Computed values

According to DFT (PBEsol), anatase (O2Ti) has a mean atomic volume of 11.3 Å^3/atom. In the lab, it shows a volume of 11.37 Å³/atom (298 K, diffraction).

According to DFT (r2SCAN), CSi [P-4m2] has a mean atomic volume of 10.6 Å^3/atom. Measurements on CSi (R3m) find a volume of 10.33 Å³/atom (diffraction).

According to DFT (r2SCAN), PdPt5 [C2/m] (uniaxial strain ε = -2.25% along [010]) has a mean atomic volume of 15.2 Å^3/atom.

At the PET-OMat-S (machine-learned potential) level, Mo2Nb4Ta3 [P-3m1] (under 4 GPa) shows a mean atomic volume of 17.3 Å^3/atom.

At the SOGGA11 level, Al4InP4Sb [Imm2] shows a mean atomic volume of 23.0 Å^3/atom.

According to DFT (r2SCAN), C3NbWZr [P3m1] has a mean atomic volume of 11.5 Å^3/atom.

According to SevenNet-l3i5 (machine-learned potential), MnTl12 [Im-3] has a mean atomic volume of 30.6 Å^3/atom.

At the hybrid DFT (HSE06) level, Ag2MgSe4Zr [I-4] (ε_biax = +1.2% in the (001) plane) shows a mean atomic volume of 27.9 Å^3/atom.

At the SevenNet-0 (machine-learned potential) level, MgS6Sc2Si [R-3] shows a mean atomic volume of 19.9 Å^3/atom.

At the PET-OMat-S+D3(BJ) (machine-learned potential) level, SiO2 [P1] shows a mean atomic volume of 17.2 Å^3/atom. Experimentally, it has a volume of 14.74 Å³/atom (diffraction).

According to CHGNet 0.3.0 (machine-learned potential), S5Sn6 [C2/m] (uniaxial strain ε = -1.6% along [001]) (remark: doubtful: it relaxed to a cell whose proportions differ from the given one's by over 8%) has a mean atomic volume of 26.0 Å^3/atom.

At the MACE-MPA-0 (machine-learned potential) level, fcc Ag (ε_biax = -1.5% in the (111) plane) shows a mean atomic volume of 17.7 Å^3/atom. In experiments on unstrained Ag (Fm-3m), the volume is 17.06 Å³/atom (diffraction).

At the PET-OMat-S+D3(BJ) (machine-learned potential) level, AlGaSe3 [Cmc2_1] (ε_biax = +2.4% in the (010) plane) shows a mean atomic volume of 23.4 Å^3/atom.

According to DFT (PBEsol), CrF6Ni [R-3] (ε_biax = -2% in the (0001) plane) has a mean atomic volume of 11.0 Å^3/atom.

According to r²SCAN+D3(BJ), C5FeO5 [C2/c] (ε_biax = -1.2% in the (100) plane) has a mean atomic volume of 14.8 Å^3/atom. Experimentally, unstrained C5FeO5 (C2/c) has a volume of 16.01 Å³/atom (diffraction).

At the DFT (r2SCAN) level, CuGePSe [R3m] (ε_biax = +0.75% in the (10-10) plane) shows a mean atomic volume of 20.5 Å^3/atom.

According to DFT (PBEsol), HgMgSe2 [C2/m] has a mean atomic volume of 21.8 Å^3/atom.

At the MACE-MPA-0 (machine-learned potential) level, InLaO4Sr [I4mm] shows a mean atomic volume of 15.6 Å^3/atom.

At the optB88-vdW level, CaCuO2 [Pmmn] (remark: doubtful: it relaxed to a cell whose proportions differ from the given one's by over 8%) shows a mean atomic volume of 11.8 Å^3/atom.

According to PET-OMat-S (machine-learned potential), CoMo4Ti [C2/m] has a mean atomic volume of 15.0 Å^3/atom.

At the hybrid DFT (HSE06) level, Al8Cu3Ir [Pm-3m] shows a mean atomic volume of 16.3 Å^3/atom.

At the optB88-vdW level, O7SrTi2Zr [C2] shows a mean atomic volume of 14.9 Å^3/atom.

According to SevenNet-0 (machine-learned potential), Br6GaY [Fm-3m] has a mean atomic volume of 39.5 Å^3/atom.

At the SOGGA level, Al2Cu3PdZr2 [P3m1] shows a mean atomic volume of 15.4 Å^3/atom.